DFT results

r2SCAN gives Heusler Co2MnGa [Fm-3m] (remark: metallic, and in good metals electrons carry most of the heat) a PBEsol Wiedemann-Franz electronic thermal conductivity κ<sub>el</sub> at 300 K of 26 W/(m·K), a Pugh ratio (K/G) of 1.90, a v<sub>l</sub> of 6.12 km/s, a shear sound velocity of 3.41 km/s, a Debye velocity of 3.79 km/s, a T<sub>D</sub> of 501 K and a lower limit of lattice thermal conductivity of 1.4 W/(m·K). As measured, it has a Debye temperature of 360 K (L21 full Heusler, single crystal, calorimetric, specific heat).
r2SCAN predicts that V<sub>3</sub>Al [No. 123] (remark: metallic, and in good metals electrons carry most of the heat) has an electronic thermal conductivity from the Wiedemann–Franz law at 300 K of 21 W/(m·K), a Pugh ratio (K/G) of 1.58, a v<sub>l</sub> of 6.97 km/s, a shear sound velocity of 4.09 km/s, a Debye velocity of 4.53 km/s, a T<sub>D</sub> of 557 K and a lower limit of lattice thermal conductivity of 1.4 W/(m·K).
r2SCAN predicts that BaNiSn<sub>2</sub> [No. 166] (remark: metallic, and in good metals electrons carry most of the heat) has an electronic thermal conductivity from the Wiedemann–Franz law at 300 K of 35 W/(m·K), a Pugh ratio (K/G) of 1.81, a v<sub>l</sub> of 3.83 km/s, a shear sound velocity of 2.16 km/s, a Debye velocity of 2.41 km/s, a T<sub>D</sub> of 238 K and a lower limit of lattice thermal conductivity of 0.50 W/(m·K).
r2SCAN gives YCu<sub>4</sub>Al [No. 65] (remark: metallic, and in good metals electrons carry most of the heat) an electronic thermal conductivity from the Wiedemann–Franz law at 300 K of 69 W/(m·K), a Pugh ratio (K/G) of 2.13, a v<sub>l</sub> of 5.31 km/s, a shear sound velocity of 2.85 km/s, a Debye velocity of 3.19 km/s, a T<sub>D</sub> of 384 K and a lower limit of lattice thermal conductivity of 1.0 W/(m·K).
r2SCAN predicts that LaRuIrB<sub>2</sub> [No. 119] (remark: metallic, and in good metals electrons carry most of the heat) has an electronic thermal conductivity from the Wiedemann–Franz law at 300 K of 27 W/(m·K), a Pugh ratio (K/G) of 1.76, a v<sub>l</sub> of 4.98 km/s, a shear sound velocity of 2.83 km/s, a Debye velocity of 3.15 km/s, a T<sub>D</sub> of 373 K and a lower limit of lattice thermal conductivity of 0.94 W/(m·K).
r2SCAN predicts that TaRhSi [No. 62] (remark: metallic, and in good metals electrons carry most of the heat) has an electronic thermal conductivity from the Wiedemann–Franz law at 300 K of 13 W/(m·K), a Pugh ratio (K/G) of 1.94, a v<sub>l</sub> of 6.01 km/s, a shear sound velocity of 3.32 km/s, a Debye velocity of 3.70 km/s, a T<sub>D</sub> of 452 K and a lower limit of lattice thermal conductivity of 1.2 W/(m·K).
r2SCAN gives Nb<sub>2</sub>AlC MAX phase (remark: metallic, and in good metals electrons carry most of the heat) an electronic thermal conductivity from the Wiedemann–Franz law at 300 K of 45 W/(m·K), a Pugh ratio (K/G) of 1.55, a v<sub>l</sub> of 7.34 km/s, a shear sound velocity of 4.32 km/s, a Debye velocity of 4.79 km/s, a T<sub>D</sub> of 584 K and a lower limit of lattice thermal conductivity of 1.5 W/(m·K). Measurements on it find a longitudinal speed of sound of 7165 m/s (211 MAX phase), a transverse speed of sound of 4.306 km/s (polycrystal, ultrasonic speeds of sound) and a Debye temperature of 577 K (211 MAX phase, from elastic constants).
r2SCAN predicts that HfZrMoPt [No. 99] (remark: metallic, and in good metals electrons carry most of the heat) has an electronic thermal conductivity from the Wiedemann–Franz law at 300 K of 39 W/(m·K), a Pugh ratio (K/G) of 3.00, a v<sub>l</sub> of 4.47 km/s, a shear sound velocity of 2.15 km/s, a Debye velocity of 2.41 km/s, a T<sub>D</sub> of 273 K and a lower limit of lattice thermal conductivity of 0.70 W/(m·K).
r2SCAN gives Hf2ZrC2 [R-3m] (remark: metallic, and in good metals electrons carry most of the heat) an electronic contribution to the thermal conductivity (WF law, PBEsol with SOC, 300 K) of 35 W/(m·K), a Pugh ratio (K/G) of 2.32, a v<sub>l</sub> of 4.99 km/s, a shear sound velocity of 2.61 km/s, a Debye velocity of 2.92 km/s, a T<sub>D</sub> of 351 K and a lower limit of lattice thermal conductivity of 0.93 W/(m·K).
r2SCAN predicts that NbRu2Pt [P4/mmm] (remark: metallic, and in good metals electrons carry most of the heat) has an electronic thermal conductivity from the Wiedemann–Franz law at 300 K of 63 W/(m·K), a Pugh ratio (K/G) of 1.71, a v<sub>l</sub> of 6.14 km/s, a shear sound velocity of 3.52 km/s, a Debye velocity of 3.91 km/s, a T<sub>D</sub> of 474 K and a lower limit of lattice thermal conductivity of 1.2 W/(m·K).
r2SCAN predicts that Zr<sub>2</sub>GaC [No. 160] (remark: metallic, and in good metals electrons carry most of the heat) has a PBEsol Wiedemann-Franz electronic thermal conductivity κ<sub>el</sub> at 300 K of 26 W/(m·K), a Pugh ratio (K/G) of 1.50, a v<sub>l</sub> of 6.23 km/s, a shear sound velocity of 3.70 km/s, a Debye velocity of 4.10 km/s, a T<sub>D</sub> of 474 K and a lower limit of lattice thermal conductivity of 1.1 W/(m·K).
r2SCAN gives BaNiCu<sub>2</sub> [No. 160] (remark: metallic, and in good metals electrons carry most of the heat) an electronic thermal conductivity from the Wiedemann–Franz law at 300 K of 58 W/(m·K), a Pugh ratio (K/G) of 2.73, a v<sub>l</sub> of 3.81 km/s, a shear sound velocity of 1.89 km/s, a Debye velocity of 2.12 km/s, a T<sub>D</sub> of 231 K and a lower limit of lattice thermal conductivity of 0.56 W/(m·K).